Task: estimate the PBEsol result for hafnium nitride (HfN) [P6_3/mmc].
Answer: V/N 11 Å^3/atom
In the lab, HfN (Fm-3m) shows a volume of 11.53 Å³/atom (diffraction).

Q: What does PBE give for Ag2CuIn [Pmm2]?
A: The V/N is 18 Å^3/atom.

Task: estimate the PBEsol result for Fe2CoNiB4 [Pmm2] ((1,1) superlattice).
Answer: V/N 8 Å^3/atom

Q: What does PBE give for a nanosheet of HfSTe (parallel-stacked bilayer, S on top of Hf) (remark: doubtful: the gap is so narrow that the bands may be crossed or inverted)?
A: The theoretical band gap is 0.0 eV.

Q: What does LDA give for a nanosheet of molybdenum disulfide (MoS2) (180°-twisted bilayer, S-on-S stacking)?
A: The conduction band minimum below the vacuum level is 4.4 eV.

Q: What does PBE give for BaP2 [P6/mmm]?
A: The formation energy per atom is -0.7 eV/atom.

Q: What does PBEsol give for a sheet of TaSe2?
A: The theoretical band gap is 0.0 eV.

Task: estimate the PW91 result for ordered InAl0.5Ga0.5O3 [R3] ((1,1) superlattice).
Answer: effective mass of electrons 0.22 m₀

Task: estimate the HSEsol result for a nanosheet of tin disulfide (SnS2) (parallel bilayer, S-on-S stacking).
Answer: theoretical minimum direct band gap 2.540 eV

Q: What does LDA give for ordered Zr0.5Ti0.5S2 [P-3m1]?
A: The V/N is 19 Å^3/atom.

Q: What does SevenNet-0 (machine-learned potential) give for Zr2Mo [Fmmm]?
A: The formation energy per atom is 0.1 eV/atom.

Task: estimate the PBE0@PBE result for MgZnCd2O4 [Pm] (2 + 2 superlattice).
Answer: theoretical band gap 2.6 eV

Q: What does MS2 give for NaAsSe2 [Cm] (remark: doubtful: it includes the strain energy of another functional's geometry)?
A: The formation energy per atom is -0.5 eV/atom.

Q: What does LDA give for cubic lanthanum aluminate (remark: doubtful: it includes the strain energy of another functional's geometry)?
A: The formation energy per atom is -3.7 eV/atom.
Experiment gives LaAlO3 (perovskite, R-3c) a formation enthalpy of -1801.6 kJ/mol (298 K).

Q: What does GW (G₀W₀@PBE) give for ordered In0.25Ga0.5Al0.25As0.5P0.5 [Pm] ((1,1) superlattice)?
A: The theoretical band gap is 1.2 eV.

Task: estimate the PBEsol result for AgPb [P4/mmm] (1 + 1 superlattice).
Answer: D_calc 11.42 g/cm3, average nearest-neighbour interatomic distance 3.100 Å, lattice constant a 3.518 Å, length of lattice vector c 3.701 Å, average nearest-neighbor distance around Pb (CN = 12) 3.240 Å and average nearest-neighbor distance around Ag (CN = 12) 3.240 Å

Q: What does LDA give for a nanosheet of titanium diselenide (TiSe2) (parallel bilayer, Se-on-Se stacking)?
A: The density of states N(E) averaged over approximately EF ± 0.2 eV is 0.300 states/eV per atom and the binding energy per unit area between the two layers is 0.142 J/m2.

Q: What does HSE06 give for MnCrN2F2 [Cmmm] ((1,1) superlattice)?
A: The net magnetic moment μ is 0.8 Bohr magnetons per atom.

Task: estimate the LAK result for a nanosheet of Bi2Se2Te (parallel-stacked bilayer, Se on top of Bi).
Answer: conduction band minimum below the vacuum level 4.4 eV

Task: estimate the PBE result for platinum (Pt).
Answer: V/N 16 Å^3/atom
When it is measured, the volume is 15.08 Å³/atom (diffraction).

Task: estimate the PBE result for Bi4O4TeS [P4/mmm] ((1,1) superlattice).
Answer: theoretical band gap 0.0 eV

Task: estimate the PBE result for LiScS2 [P-6m2].
Answer: harmonic average of the effective mass of holes over crystal directions 0.734 m₀

Task: estimate the SevenNet-l3i5 (machine-learned potential) result for GaBNAs [P3m1].
Answer: formation energy per atom -0.2 eV/atom

Task: estimate the r2SCAN+D4 result for a nanosheet of indium monotelluride (InTe) (180°-twisted bilayer, Te-on-Te stacking).
Answer: IP 5.4 eV